We ran PET-OMat-S (machine-learned potential) on TiRuFe2O6 [R3] and found that its elastic constant C44 is 80.53 GPa, its Poisson's ratio (Hill average) is 0.347, its longitudinal speed of sound in a polycrystal is 7.034 km/s, its transverse speed of sound in a polycrystal is 3.406 km/s and its elastic Debye temperature is 516.9 K. We ran PBEsol on rock-salt ScBi [Fm-3m] and found that its elastic constant C44 is 21.65 GPa, its Poisson's ratio (Hill average) is 0.280, its longitudinal speed of sound in a polycrystal is 3.737 km/s, its transverse speed of sound in a polycrystal is 2.067 km/s and its elastic Debye temperature is 230.1 K. When PtHg2 [Fm-3m] is calculated with PBE, the elastic constant C44 is 12.45 GPa. We ran GFN1-xTB (tight binding) on Ga3AlAs3Sb [P3m1] and found that its elastic constant C44 is 19.08 GPa, its Poisson's ratio (Hill average) is 0.325, its Vickers hardness (empirical estimate) is 3.527 GPa, its longitudinal speed of sound in a polycrystal is 4.278 km/s, its transverse speed of sound in a polycrystal is 2.177 km/s and its elastic Debye temperature is 249.9 K. When AlB2P2N [P3m1] is calculated with MACE-MPA-0 (machine-learned potential) (remark: doubtful: it relaxed to a cell whose proportions differ from the given one's by over 8%), the elastic constant C44 is 53.14 GPa, the Poisson's ratio (Hill average) is 0.364, the longitudinal speed of sound in a polycrystal is 8.248 km/s, the transverse speed of sound in a polycrystal is 3.818 km/s and the elastic Debye temperature is 575.7 K. When Ti3Co3Ge2Si [P-62m] is calculated with MACE-MPA-0 (machine-learned potential), the elastic constant C44 is 109.3 GPa, the Poisson's ratio (Hill average) is 0.327, the longitudinal speed of sound in a polycrystal is 6.401 km/s, the transverse speed of sound in a polycrystal is 3.245 km/s and the elastic Debye temperature is 454.9 K. When alpha-cristobalite-like carbon dioxide is calculated with CHGNet 0.3.0 (machine-learned potential), the elastic constant C44 is 127.0 GPa, the Poisson's ratio (Hill average) is 0.134, the longitudinal speed of sound in a polycrystal is 8.563 km/s, the transverse speed of sound in a polycrystal is 5.566 km/s and the elastic Debye temperature is 915.8 K. In the lab, CO2 (Pa-3) shows a Poisson's ratio of 0.26 (80 K), a longitudinal speed of sound of 2.9 km/s (80 K, sound velocity measurement by Yamashita and Kato) and a transverse speed of sound of 1.65 km/s (80 K, sound velocity measurement by Yamashita and Kato). In the lab, CO2 (solid, Pa-3) shows a Debye temperature of 140 K (calorimetric, from low-temperature heat capacity). We ran PET-OMAD-S (machine-learned potential) on HfMoN2 [P-6m2] and found that its elastic constant C44 is 56.98 GPa, its Poisson's ratio (Hill average) is 0.364, its longitudinal speed of sound in a polycrystal is 5.746 km/s, its transverse speed of sound in a polycrystal is 2.653 km/s and its elastic Debye temperature is 385.0 K. When TiRu2Al [Fm-3m] (on the lattice of TiNi2Al) is calculated with PBEsol, the elastic constant C44 is 138.2 GPa, the Poisson's ratio (Hill average) is 0.327, the longitudinal speed of sound in a polycrystal is 7.502 km/s, the transverse speed of sound in a polycrystal is 3.801 km/s and the elastic Debye temperature is 548.4 K. We ran PET-OMat-S (machine-learned potential) on La2Ag17 [R-3m] and found that its elastic constant C44 is 14.76 GPa, its Poisson's ratio (Hill average) is 0.380, its longitudinal speed of sound in a polycrystal is 3.340 km/s, its transverse speed of sound in a polycrystal is 1.471 km/s and its elastic Debye temperature is 181.1 K. We ran MACE-MPA-0 (machine-learned potential) on Ti6MgAlC2 [P4/mmm] and found that its elastic constant C44 is 73.93 GPa. When InGaBAs3 [P3m1] is calculated with PET-OMAD-S (machine-learned potential), the elastic constant C44 is 30.18 GPa. We ran PET-MAD-S 1.6 (machine-learned potential) on Li6SnWS8 [P-42m] (at the lattice parameters of Li6GeWS8) and found that its elastic constant C44 is 0.69 GPa. When Pd [Fm-3m] is calculated with PBEsol, the elastic constant C44 is 77.84 GPa, the Poisson's ratio (Hill average) is 0.381, the longitudinal speed of sound in a polycrystal is 4.784 km/s, the transverse speed of sound in a polycrystal is 2.097 km/s and the elastic Debye temperature is 288.5 K. In experiments on it, the C44 is 71.7 GPa (single crystal), the Poisson's ratio is 0.39 (fcc), the longitudinal speed of sound is 4.68 km/s (polycrystal), the transverse speed of sound is 1900 m/s (fcc) and the Debye temperature is 274 K (bulk value). When YIn2AlN4 [I4/mmm] is calculated with MACE-MPA-0 (machine-learned potential), the elastic constant C44 is 113.7 GPa, the Poisson's ratio (Hill average) is 0.272, the longitudinal speed of sound in a polycrystal is 6.704 km/s, the transverse speed of sound in a polycrystal is 3.753 km/s and the elastic Debye temperature is 536.0 K. We ran PBEsol on SnGeSeTe [P4/mmm] and found that its elastic constant C44 is 19.45 GPa, its Poisson's ratio (Hill average) is 0.235, its longitudinal speed of sound in a polycrystal is 4.004 km/s, its transverse speed of sound in a polycrystal is 2.357 km/s and its elastic Debye temperature is 257.1 K. We ran MACE-MPA-0 (machine-learned potential) on InLiS [P4/mmm] and found that its elastic constant C44 is 1.81 GPa, its Poisson's ratio (Hill average) is 0.341, its longitudinal speed of sound in a polycrystal is 3.200 km/s, its transverse speed of sound in a polycrystal is 1.573 km/s and its elastic Debye temperature is 185.9 K. When Hf3Ge3N8 [R-3m] is calculated with MACE-MPA-0 (machine-learned potential), the elastic constant C44 is 85.17 GPa, the Poisson's ratio (Hill average) is 0.276, the longitudinal speed of sound in a polycrystal is 6.441 km/s, the transverse speed of sound in a polycrystal is 3.584 km/s and the elastic Debye temperature is 520.9 K. When RbGe2AsBr2 [P-6m2] is calculated with PET-OMat-S (machine-learned potential), the elastic constant C44 is 15.34 GPa, the Poisson's ratio (Hill average) is 0.308, the longitudinal speed of sound in a polycrystal is 3.297 km/s, the transverse speed of sound in a polycrystal is 1.738 km/s and the elastic Debye temperature is 187.5 K. When NbSiC2 [R3m] is calculated with PET-OMat-S (machine-learned potential), the elastic constant C44 is 48.82 GPa, the Poisson's ratio (Hill average) is 0.313, the longitudinal speed of sound in a polycrystal is 7.745 km/s, the transverse speed of sound in a polycrystal is 4.040 km/s and the elastic Debye temperature is 580.3 K. We ran LDA on In2PSb [P-4m2] and found that its elastic constant C44 is 33.65 GPa, its Poisson's ratio (Hill average) is 0.297, its Vickers hardness (empirical estimate) is 4.008 GPa, its longitudinal speed of sound in a polycrystal is 4.102 km/s, its transverse speed of sound in a polycrystal is 2.206 km/s and its elastic Debye temperature is 238.4 K. We ran PBE on ScGaO3 [Pm-3m] and found that its elastic constant C44 is 76.07 GPa, its Poisson's ratio (Hill average) is 0.290, its longitudinal speed of sound in a polycrystal is 7.808 km/s, its transverse speed of sound in a polycrystal is 4.246 km/s and its elastic Debye temperature is 638.0 K. When SrCaO2 [R-3m] is calculated with MACE-MPA-0 (machine-learned potential), the elastic constant C44 is 62.65 GPa. When lonsdaleite-type elemental tin is calculated with MACE-MPA-0 (machine-learned potential), the elastic constant C44 is 16.65 GPa. When Mn6CdGaC2 [P4/mmm] is calculated with SevenNet-0 (machine-learned potential), the elastic constant C44 is 26.95 GPa. When Li3SrAlTe4 [P-43m] is calculated with PBE, the elastic constant C44 is 8.19 GPa, the Poisson's ratio (Hill average) is 0.358, the longitudinal speed of sound in a polycrystal is 3.388 km/s, the transverse speed of sound in a polycrystal is 1.595 km/s and the elastic Debye temperature is 168.6 K. When Pb2HfTiO6 [Fm-3m] is calculated with PBE+U, the elastic constant C44 is 70.28 GPa. We ran PBE on LiRhAl2 [Fm-3m] and found that its elastic constant C44 is 101.3 GPa, its Poisson's ratio (Hill average) is 0.286, its longitudinal speed of sound in a polycrystal is 6.344 km/s, its transverse speed of sound in a polycrystal is 3.472 km/s and its elastic Debye temperature is 479.8 K. When Y2ScInN4 [R3m] is calculated with SevenNet-0+D3(BJ) (machine-learned potential), the elastic constant C44 is 77.42 GPa, the Poisson's ratio (Hill average) is 0.289, the longitudinal speed of sound in a polycrystal is 6.586 km/s, the transverse speed of sound in a polycrystal is 3.585 km/s and the elastic Debye temperature is 504.3 K. We ran PET-OMat-S+D3(BJ) (machine-learned potential) on In4Ga4S3Se5 [P3m1] and found that its elastic constant C44 is 8.72 GPa and its Poisson's ratio (Hill average) is 0.267. When SiC (carborundum) [P-6m2] is calculated with GFN1-xTB (tight binding), the elastic constant C44 is 94.71 GPa. We ran SevenNet-0 (machine-learned potential) on Rb4SnPtBr12 [P-3m1] and found that its elastic constant C44 is 1.10 GPa and its Poisson's ratio (Hill average) is 0.367.